## Pr₂ZnSb₄ (space group P4̄m2)
DFT-r2SCAN results
phonon-limited resistivity at 300 K: 33.6 μΩ cm

## RbPbAsO₄ (space group Pnma)
DFT-HSE06 results
computed least direct gap: 4.93 eV

## RhCd₂Pb (space group Fm3̄m), (3 1 1) face
DFT-r2SCAN results
surface energy: 0.13 J/m²

## LaPd5 (space group P6/mmm)
DFT-PBEsol results
volume: 17.9 Å³ per atom
experiment: volume 17.97 Å³/atom (diffraction)

## AsClF₂ (space group Ama2)
HSEsol results
computed band gap: 6.03 eV

## VFe2B4 (space group Immm)
DFT-r2SCAN results
bulk modulus: 243 GPa

## CrB-type yttrium monosilicide (space group Cmcm)
DFT-r2SCAN results
density: 4.47 g/cm³
energy above competing phases: -77 meV/atom
cohesive energy: 5.30 eV/atom
states at Fermi level: 0.47 per eV per atom
experiment: density 4.53 g/cm³ (X-ray)

## Zr₂NTe (space group R3m)
DFT-r2SCAN results
magnetic moment: 0.00 μB per atom

## Sr5Bi3O (space group I4/mcm)
r2SCAN+rVV10 results
bulk modulus: 35 GPa

## Nb₂O₂(SO₄)₃ (space group Pna2₁)
r2SCAN+rVV10 results
volume: 13.2 Å³ per atom
experiment: volume 13.31 Å³/atom (153 K, diffraction)

## CuHg₂InS₄ (space group I4̄2m), (1 0 2) face
DFT-r2SCAN results
surface energy: 0.39 J/m²

## BaCu (space group P6₃/mmc)
phonons alone in r2SCAN, at 300 K results
mean free path of electrons at 300 K in r2SCAN, with any correction for spin-orbit coupling: 11.0 nm
phonon-limited resistivity at 300 K in r2SCAN, with any correction for spin-orbit coupling: 32.28 μΩ cm

## Ge3N4 (space group P31c)
G₀W₀@r2SCAN results
computed excess of the least direct gap over the band gap by G0W0, before the exciton: 0.05 eV

## Sc₆Se₂S (space group P2₁/c)
DFT-r2SCAN results
magnetic moment: 0.00 μB per atom

## Y₄ThAs₅ (space group I4/m)
DFT-r2SCAN results
volume: 25.2 Å³ per atom

## sodium erbium tetrafluoride (NaErF₄) (space group I4₁/amd)
PBE0 results
remark: 4f levels left out
computed least direct gap: 9.92 eV

## Ta8Co (space group I4/mmm)
r2SCAN+rVV10 results
spin polarisation of the current, negative for the minority spin: -14 %
root-mean-square Fermi velocity: 4.38 10⁵ m/s
lowest plasma frequency of any direction: 4.27 eV
resistivity times mean free path: 9.4 10⁻¹⁶ Ω m²
resistivity times mean free path, along the best axis: 5.9 10⁻¹⁶ Ω m²
resistivity times mean free path, along the worst axis: 13.5 10⁻¹⁶ Ω m²

## Ca₃PdZn₂ (space group Pnma)
DFT-r2SCAN results
shear modulus: 16 GPa
Young's modulus: 41 GPa

## ZnSiAsP (space group I2₁2₁2₁), temperature: 300, mass of: Si, mass: 72.6
Boltzmann equation in the hybrid HSE06, with Si's mass set to 72.6 results
share of the lattice thermal conductivity that is tunnelling between modes at 300 K by the Boltzmann equation in HSE06, with one element's mass changed: 0.00 %
share of the heat-carrying phonons' scattering that is by four-phonon collisions at 300 K by the Boltzmann equation in HSE06, with one element's mass changed: 7.0 %
free path beyond which half of the heat is carried at 300 K by the Boltzmann equation in HSE06, with one element's mass changed: 280.5 nm
lattice thermal conductivity along a at 300 K by the Boltzmann equation in HSE06, with one element's mass changed: 21.90 W/(m K)
lattice thermal conductivity along b at 300 K by the Boltzmann equation in HSE06, with one element's mass changed: 22.30 W/(m K)
lattice thermal conductivity along c at 300 K by the Boltzmann equation in HSE06, with one element's mass changed: 22.67 W/(m K)

## CuHg₂AlS₄ (space group I4̄2m), temperature: 300
r2SCAN+rVV10 results
lattice thermal conductivity along c at 300 K by the Boltzmann equation in r2SCAN: 0.52 W/(m K)

## orthorhombic gadolinium scandium oxide
r2SCAN+rVV10 results
magnetic moment: 0.00 μB per atom

## Mg₃BiSb (space group P2₁/m)
DFT-HSE06 results
formation energy: -0.40 eV per atom

## calcite-type ScBO3 (space group R-3c)
r2SCAN0 results
remark: without LO-TO splitting
highest zone-center phonon: 1278 cm⁻¹

## Hf₅BN₄ (space group R3̄m)
phonons alone in r2SCAN, at 300 K results
mean free path of electrons at 300 K in r2SCAN: 4.9 nm

## SrNi₂Sn₂ (space group P4/nmm)
r2SCAN+rVV10 results
magnetic moment: 0.00 μB per atom

## YMg₃Ga₂ (space group P6/mmm)
DFT-r2SCAN results
shear modulus: 34 GPa
Young's modulus: 85 GPa

## Hf3Nb2Ga3 (space group P63/mcm)
DFT-r2SCAN results
shear modulus: 91 GPa
Young's modulus: 227 GPa

## LaZnAl₃ (space group I4mm)
DFT-r2SCAN results
volume: 20.3 Å³ per atom

## WC-type hafnium monosulfide, (0001) face
DFT-r2SCAN results
surface energy: 1.77 J/m²

## barium fluorotitanate (BaTiF₆) (space group Fm3̄m)
r2SCAN+U+rVV10 results
magnetic moment: 0.00 μB per atom

## Mg₂RuSi₂ (space group C2/m)
r2SCAN with the coupling to phonons results
Sommerfeld coefficient γ in r2SCAN: 5.91 mJ/(mol K²)

## Hf₅Bi₄ (space group I4/m)
r2SCAN+rVV10 results
bulk modulus: 63 GPa